Calculated properties

compound  space group  system  theory  remark  result  experiment
MoSi2-type Ti2Pd  I4/mmm, No. 139  -0.75% uniaxial strain along [100]  r2SCAN meta-GGA  -  lattice constant c 9.970 Å; density 7.041 g/cm³; mean distance to the nearest neighbour 2.731 Å; shortest distance from Pd to its first shell of neighbours 2.731 Å; longest distance from Pd to its first shell of neighbours 2.731 Å; mean transverse strain 0.272 %  unstrained Ti2Pd (C11b, I4/mmm): a = 3.09, c = 10.084 Å
CuZn2GaTe4  I-42m, No. 121  +0.8% biaxial strain in the (100) plane  HSE06 hybrid DFT  -  lattice constant c 12.25 Å; density 5.631 g/cm³; mean distance to the nearest neighbour 2.629 Å; shortest distance from Ga to its first shell of neighbours 2.648 Å; longest distance from Ga to its first shell of neighbours 2.648 Å; strain normal to the (100) plane -0.862 %  -
Lu2O2Te  P-3m1, No. 164  -1% biaxial strain in the (10-10) plane  HSE06 hybrid DFT  -  lattice constant c 7.015 Å; density 9.548 g/cm³; mean distance to the nearest neighbour 2.379 Å; shortest distance from Lu to its first shell of neighbours 2.206 Å; longest distance from Lu to its first shell of neighbours 2.279 Å; strain normal to the (10-10) plane 0.752 %  -
RbCdYF6  P312, No. 149  -  r2SCAN meta-GGA  doubtful: two programs disagree under PBEsol  lattice constant c 5.741 Å  -
Cs3F2Br  P-3m1  -4.5% biaxial strain in the (10-10) plane  r2SCAN meta-GGA  -  lattice constant c 10.80 Å; density 4.520 g/cm³; mean distance to the nearest neighbour 3.058 Å; shortest distance from Cs to its first shell of neighbours 2.971 Å; longest distance from Cs to its first shell of neighbours 3.130 Å; strain normal to the (10-10) plane 5.403 %  -
2H-GaP  -  +1.2% biaxial strain in the (10-10) plane  r2SCAN meta-GGA  -  lattice constant c 6.412 Å; density 4.060 g/cm³; mean distance to the nearest neighbour 2.361 Å; shortest distance from P to its first shell of neighbours 2.361 Å; longest distance from P to its first shell of neighbours 2.390 Å; strain normal to the (10-10) plane -0.584 %  GaP (P63mc): a = 3.839, c = 6.34 Å (nanostructure, powder X-ray diffraction); unstrained GaP (F-43m): density 4.14 g/cm³
NaInTiF6  P312, No. 149  -  r2SCAN meta-GGA  doubtful: two programs disagree under PBEsol  lattice constant c 5.531 Å  -
SrLa2SnO6  R3, No. 146  at 4 GPa  r2SCAN meta-GGA  doubtful: two programs disagree under PBEsol  lattice constant c 14.60 Å  -
TiSi4TaC6  P3m1  +2.4% biaxial strain in the (10-10) plane  r2SCAN meta-GGA  -  lattice constant c 16.26 Å; density 4.821 g/cm³; mean distance to the nearest neighbour 1.933 Å; shortest distance from C to its first shell of neighbours 1.896 Å; longest distance from C to its first shell of neighbours 2.189 Å; strain normal to the (10-10) plane -1.123 %  -
rhombohedral perovskite KNbO3  -  +3% uniaxial strain along [11-20]  r2SCAN meta-GGA  -  lattice constant c 6.963 Å; density 4.514 g/cm³; mean distance to the nearest neighbour 2.060 Å; shortest distance from O to its first shell of neighbours 1.867 Å; longest distance from O to its first shell of neighbours 2.238 Å; mean transverse strain -0.586 %  unstrained KNbO3 (Amm2): density 4.59 g/cm³ (298 K)
Al5P2AsSb2  R3m, No. 160  -  r2SCAN meta-GGA  doubtful: two programs disagree under PBEsol  lattice constant c 50.37 Å  -
Ge7Si3  R3m, No. 160  +2.4% biaxial strain in the (11-20) plane  r2SCAN meta-GGA  -  lattice constant c 49.60 Å; density 4.321 g/cm³; mean distance to the nearest neighbour 2.432 Å; shortest distance from Ge to its first shell of neighbours 2.432 Å; longest distance from Ge to its first shell of neighbours 2.508 Å; strain normal to the (11-20) plane -0.866 %  -
BaHgAsH  P4/nmm  -  DFT (PBEsol)  doubtful  lattice constant c 8.428 Å  -
BaHfV2O8  P-3m1, No. 164  -1% biaxial strain in the (10-10) plane  r2SCAN meta-GGA  -  lattice constant c 7.219 Å; density 4.606 g/cm³; mean distance to the nearest neighbour 1.815 Å; shortest distance from Ba to its first shell of neighbours 2.803 Å; longest distance from Ba to its first shell of neighbours 2.815 Å; strain normal to the (10-10) plane 0.846 %  -
Ta2CrFe  P4/mmm, No. 123  -  r2SCAN meta-GGA  doubtful  lattice constant c 6.121 Å  -
NaAgCl2  P-4m2  -  DFT (PBEsol)  doubtful  lattice constant c 5.588 Å  -
Mg3ZnGa2Al3  P-62m, No. 189  -  r2SCAN meta-GGA  doubtful: two programs disagree under PBEsol  lattice constant c 4.003 Å  -
rutile SnO2  P42/mnm  +2.4% uniaxial strain along [100]  r2SCAN meta-GGA  -  lattice constant c 3.190 Å; density 6.862 g/cm³; mean distance to the nearest neighbour 2.066 Å; shortest distance from Sn to its first shell of neighbours 2.066 Å; longest distance from Sn to its first shell of neighbours 2.070 Å; mean transverse strain -0.891 %  unstrained SnO2 (P42/mnm): a = 4.737, c = 3.186 Å (powder, Guinier X-ray diffraction), density 6.95 g/cm³ (298 K)
ThCdNAs  R-3m, No. 166  -0.75% uniaxial strain along [11-20]  HSE06 hybrid DFT  -  lattice constant c 33.00 Å; density 8.668 g/cm³; mean distance to the nearest neighbour 2.446 Å; shortest distance from Th to its first shell of neighbours 2.284 Å; longest distance from Th to its first shell of neighbours 2.477 Å; mean transverse strain 0.219 %  -
BiSbIn2O6  R3  -  DFT (PBEsol)  doubtful  lattice constant c 14.65 Å  -
CdAg2SnTe4  I-42m, No. 121  -  r2SCAN meta-GGA  doubtful: two programs disagree under PBEsol  lattice constant c 13.03 Å  -
Ca4N2ClI  P-6m2, No. 187  -1% uniaxial strain along [11-20]  HSE06 hybrid DFT  -  lattice constant c 13.95 Å; density 3.500 g/cm³; mean distance to the nearest neighbour 2.621 Å; shortest distance from Ca to its first shell of neighbours 2.451 Å; longest distance from Ca to its first shell of neighbours 2.476 Å; mean transverse strain 0.214 %  -
HfP2O6F2  P-3m1, No. 164  -  HSE06+D3  doubtful: two programs disagree under rVV10  lattice constant c 6.043 Å  -
Na2PbCl6  P-3m1  -  HSE06 hybrid DFT  doubtful: two programs disagree under PBEsol  lattice constant c 6.810 Å  -
SiGe  R-3m  +1% biaxial strain in the (11-20) plane  r2SCAN meta-GGA  -  lattice constant c 38.86 Å; density 3.845 g/cm³; mean distance to the nearest neighbour 2.406 Å; shortest distance from Ge to its first shell of neighbours 2.421 Å; longest distance from Ge to its first shell of neighbours 2.466 Å; strain normal to the (11-20) plane -0.416 %  -
In4GaP5  I-4  -3% uniaxial strain along [100]  HSE06 hybrid DFT  -  lattice constant c 5.883 Å; density 4.679 g/cm³; mean distance to the nearest neighbour 2.455 Å; shortest distance from Ga to its first shell of neighbours 2.372 Å; longest distance from Ga to its first shell of neighbours 2.380 Å; mean transverse strain 0.989 %  -
Mn3Fe5  R32  -  r2SCAN meta-GGA  doubtful: two programs disagree under PBEsol  lattice constant c 7.804 Å  -
MnOsAl  P4/nmm, No. 129  -1% uniaxial strain along [100]  r2SCAN meta-GGA  -  lattice constant c 9.410 Å; density 12.06 g/cm³; mean distance to the nearest neighbour 2.495 Å; shortest distance from Al to its first shell of neighbours 2.487 Å; longest distance from Al to its first shell of neighbours 2.839 Å; mean transverse strain 0.349 %  -
Co2AgAl  Fmmm  -  r2SCAN meta-GGA  doubtful: two programs disagree under PBEsol  lattice constant c 7.388 Å  -
RbHgScF6  P312, No. 149  -  r2SCAN meta-GGA  doubtful: two programs disagree under PBEsol  lattice constant c 5.727 Å  -
V2MoWO10  P-4, No. 81  -  r2SCAN+D3(BJ)  not the ground state; doubtful: two programs disagree under rVV10  lattice constant c 4.230 Å  -
FeF4  Cmmm, No. 65  -0.75% uniaxial strain along [100]  r2SCAN+rVV10  not the ground state  lattice constant c 3.001 Å; density 3.631 g/cm³; mean distance to the nearest neighbour 1.795 Å; shortest distance from F to its first shell of neighbours 1.703 Å; longest distance from F to its first shell of neighbours 1.933 Å  -